DFT results

We ran PW91 on a film with its surfaces parallel to the (101̄0) planes of aluminum nitride (AlN) (about 14 Å thick, with indium in place of the outermost aluminum) and found that its theoretical E_g is 0.7 eV. When a film with its surfaces parallel to the (100) planes of zirconia (ZrO₂) (~8 Å thick) is calculated with HSE06@PBE, the theoretical E_g is 5.5 eV. When the (100) face of magnesium tantalum niobium oxide MgTaNbO₆ in #113 (slab thickness = 4.7 Å) is calculated with HSE06@PBE, the theoretical E_g is 5.1 eV. We ran r2SCAN+D3(BJ) on an Al₃NPSb(010) slab in #8 (slab thickness = 3.6 Å) and found that its theoretical E_g is 2.2 eV. Experiment gives ZnTe (P63mc) a band gap of 2.3 eV (nanostructure, micro-photoluminescence of single nanowires at room temperature). We ran AM05 on wurtzite ZnTe in P63mc and found that its theoretical E_g is 1.3 eV. We ran HSE06@PBE on a film with its surfaces parallel to the (100) planes of gallium aluminum nitride GaAlN₂ (~10 Å thick ({11-20} of the parent hexagonal lattice), outermost Al replaced by Sb) and found that its theoretical E_g is 3.3 eV. We ran DFT-PBE on intermetallic MgAu₂Al in #194 and found that its theoretical E_g is 0.0 eV. Experimentally, bulk Ge2SSe (alloy, Pnma) has a band gap of 1.28 eV (optical absorption). When a 2D sheet of Ge₂SSe in #26 (1L nanosheet) is calculated with DFT-HSE06, the theoretical E_g is 2.0 eV. We ran DFT-PBEsol on the (101̄1) face of GST124 (GeSb₂Te₄) in #166 (slab thickness = 11.3 Å) and found that its theoretical E_g is 0.0 eV. Measurements on BiInSe3 (alloy, R-3m) find a band gap of 0.85 eV (film, optical). We ran PBE0@PBE on a 2D sheet of bismuth indium selenide BiInSe₃ in #160 (2L) and found that its theoretical E_g is 1.7 eV. When bulk In (I4/mmm) is measured, the band gap is 0 eV (a metal, no gap). We ran DFT-PBEsol on the (001) surface of In in Im-3m (17.2 Å film) and found that its theoretical E_g is 0.0 eV. We ran HSEsol on a lonsdaleite germanium(112̄0) slab (6.0 Å slab, dangling bonds saturated with H) and found that its theoretical E_g is 2.6 eV. When the (111) surface of L12 PtAu3 in Pm-3m (9.3 Å film) is calculated with DFT-PBE, the theoretical E_g is 0.0 eV. When the (100) face of gallium aluminum arsenide GaAl₄As₅ in #44 (slab thickness = 8.0 Å) is calculated with DFT-PBE, the theoretical E_g is 1.1 eV. We ran mBJ on CaCdC₂O₆ in #14 and found that its theoretical E_g is 6.6 eV. When a VW₂Ge₂Si₄(010) slab in #69 (slab thickness = 4.0 Å) is calculated with DFT-PBE, the theoretical E_g is 0.0 eV. When the (001) face of aluminum tantalate (AlTaO₄) in #12 (slab thickness = 12.4 Å) is calculated with PBE0@PBE, the theoretical E_g is 6.4 eV. When a Sn₃Si₂CGe₄(100) slab in #44 (slab thickness = 4.0 Å) is calculated with DFT-PBEsol, the theoretical E_g is 0.4 eV. As measured, Mg0.5Zn0.5O (alloy) has a band gap of 4.5 eV (film, metastable solid solution). When the (11-20) surface of MgZnO2 in R-3m (9.1 Å film) is calculated with PBE0@PBE, the theoretical E_g is 3.5 eV. Experiment gives bulk Ga2O3 (β, C2/m) an optical gap of 4.7 eV (single crystal, (100) face, UV transmission). We ran PBE0@PBE on a β-gallium oxide(100) slab in #12 (slab thickness = 17.9 Å) and found that its theoretical E_g is 4.7 eV. In experiments on bulk Ta2O5 (phase not stated), the band gap is 4.0 eV (approximate). We ran HSE06@PBE on the (010) face of tantalum pentoxide (Ta₂O₅) in #59 (slab thickness = 6.5 Å) and found that its theoretical E_g is 3.8 eV. As measured, bulk HfO2 (monoclinic, P21/c) has a band gap of 6.0 eV (approximate). When a monoclinic hafnium oxide(001) slab (slab thickness = 5.3 Å) is calculated with DFT-PBE, the theoretical E_g is 4.3 eV. We ran DFT-PBE on the (101̄0) face of hafnium chromium nitride Hf₂CrN₃ in #164 (slab thickness = 11.0 Å) and found that its theoretical E_g is 0.0 eV. When the lithium aluminum gallium carbide Li₂AlGaC₂ in #115 is calculated with rev-vdW-DF2, the theoretical E_g is 1.2 eV.